Calculated properties

Formula & Symmetry & System & measured & Method & Result \\
\hline
PdCl2 & P42/m & - & PdCl2 (Pnnm): volume = 23.33 Å³/atom (diffraction) & r2SCAN+rVV10 & volume 23.7 Å³ per atom \\
tetragonal Mn₂OIBr & I4mm, No. 107 & transition: Néel & - & r2SCAN fit to orders & mean-field Néel temperature by the fit to orders 510 K; Curie-Weiss temperature by the fit to orders -838 K; magnon bandwidth by the fit to orders 57 meV; magnon speed by the fit to orders 14.8 km/s \\
RbCrMo2O8 & P-3m1 & - & - & DFT (r2SCAN) & density 3.68 g/cm³; energy above competing phases -23 meV/atom; cohesive energy 5.44 eV/atom \\
trigonal FeLaTeO₆ & P3̄1c, No. 163 & - & - & r2SCAN+U & theoretical band gap 2.73 eV \\
orthorhombic NaRbO & Cmcm, No. 63 & - & - & r2SCAN+rVV10 & volume 20.9 Å³ per atom \\
hexagonal Mn₂CaBaO₆ & P6̄2c, No. 190 & - & - & DFT (r2SCAN) & net magnetic moment 0.00 μB per atom \\
monoclinic lithium orthoantimonate & P2/c, No. 13 & - & - & r2SCAN+rVV10 & net magnetic moment 0.00 μB per atom \\
Sr2MnVO6 & Fm-3m & - & - & r2SCAN+U & density 5.42 g/cm³; energy above competing phases 90 meV/atom; states at Fermi level 0.12 per eV per atom \\